First-principles data

| formula | symmetry | experiment | method | bulk modulus [GPa] |
|---|---|---|---|---|
| monoclinic ZrO$_2$ | - | bulk modulus = 187 GPa (single crystal, average of single-crystal elastic constants from Brillouin scattering) | DFT (PBEsol) | 180 |
| TaNi$_5$ | Cmmm, #65 | - | MACE-MPA-0 (machine-learned potential) | 212 |